Computed values

Within DFT-PBEsol, Na2Si2Se5 (Cmcm) is found to have a lattice parameter a of 13.29 Å, a b of 13.15 Å and a lattice parameter c of 10.86 Å.
Experiment gives ScCoSi (Pnma) a = 6.401 Å (powder, Guinier X-ray diffraction, on the paper's own axes). Within DFT-PBEsol, ScCoSi (Pnma) is found to have a lattice parameter a of 6.389 Å, a b of 3.956 Å, a lattice parameter c of 6.728 Å, a crystal density of 5.155 g/cc, a mean distance to the closest neighbouring atom of 2.427 Å and a shortest interatomic distance of 2.301 Å.
Within DFT-PBEsol, a Ga-for-Al substitution (next to 8 Al and 4 Cu) in Al2Cu (Cmcm) (1-in-24 replacement) is found to have a lattice parameter a of 3.773 Å, a b of 11.69 Å, a lattice parameter c of 3.875 Å, an average distance from the dopant site to its 12 nearest neighbors of 2.747 Å and a change in average atomic volume of 0.049 %.
Zr substituting for Y in C15 YIr2 (Fd-3m) (1 in 8) was studied in DFT (r2SCAN), where its lattice parameter a equals 7.529 Å, its average distance from the dopant site to its 16 nearest neighbors equals 3.125 Å and its change in average atomic volume equals -0.767 %.
A B-for-Si substitution (site 2 of 7) in ordered Sn0.0625Si0.4375Ge0.5 (P1) (1-in-14 replacement) was studied in DFT-PBE, where its lattice parameter a equals 3.943 Å, its b equals 6.904 Å, its lattice parameter c equals 13.80 Å, its average distance from the dopant site to its 4 nearest neighbors equals 2.150 Å and its change in average atomic volume equals -2.742 %.
Within PBE+D3(BJ), Bi3SbTe6 (Pm) is found to have a lattice parameter a of 7.551 Å, a b of 4.355 Å, a lattice parameter c of 10.38 Å, a crystal density of 7.590 g/cc, a mean distance to the closest neighbouring atom of 3.066 Å and a β (conventional cell) of 104.0 °.
An I-for-Te substitution (next to 6 Ge) in Ge2SbAlTe5 (P3m1) (1-in-20 replacement) was studied in rev-vdW-DF2, where its lattice parameter a equals 4.188 Å, its lattice parameter c equals 17.07 Å, its average distance from the dopant site to its 6 nearest neighbors equals 3.116 Å and its change in average atomic volume equals 0.895 %.
LiCr3O8 (Pnnm) was studied in DFT (r2SCAN) (remark: not the ground state), where its lattice parameter a equals 6.222 Å, its b equals 8.204 Å and its lattice parameter c equals 5.447 Å.
Within DFT-PBEsol, an Al substitutional in elemental gallium (Cmce) (1-in-32 replacement) (remark: doubtful: the k-mesh, or the interpolation on it, may be too coarse) is found to have a lattice parameter a of 4.447 Å, a b of 7.661 Å and a lattice parameter c of 4.561 Å.
A Zn-for-In substitution in CuPt-ordered In0.5Ga0.5Sb (-1.5% biaxial strain in the (0001) plane (cubic {111}), 25% Zn substitution) was studied in DFT-PBEsol, where its lattice parameter a equals 4.400 Å, its lattice parameter c equals 21.73 Å, its average distance from the dopant site to its 4 nearest neighbors equals 2.607 Å and its change in average atomic volume equals -1.775 %.
A Sb-for-Sn substitution in Pt6GaSn (P4/mmm) (1-in-4 replacement) was studied in DFT-PBE, where its lattice parameter a equals 4.007 Å, its lattice parameter c equals 8.008 Å, its average distance from the dopant site to its 12 nearest neighbors equals 2.870 Å and its change in average atomic volume equals 0.337 %.
Measurements on Ge (P63/mmc) find a = 3.99, c = 13.107 Å (4-layer polytype, powder X-ray diffraction refinement). 4H-germanium (P63/mmc) was studied in DFT (r2SCAN), where its lattice parameter a equals 4.005 Å and its lattice parameter c equals 13.13 Å.